Calculated properties

| crystal | symmetry | system | method | atomic volume [Å³ per atom] | experiment |
|---|---|---|---|---|---|
| ZrSi2C3 | Imm2 | ε_biax = -1.2% in the (100) plane | HSE06 | 11.8 | - |
| Nb2Ta | C2/m | +1.5% uniaxial deformation along [100] | r²SCAN+SOC | 18.1 | - |
| Ag3Si | P63/mmc | - | PBEsol | 16.1 | - |
| L12 TaRh3 | Pm-3m | -2.4% uniaxial deformation along [001] | LDA | 13.9 | unstrained TaRh3 (Pm-3m): volume = 14.38 Å³/atom (diffraction) |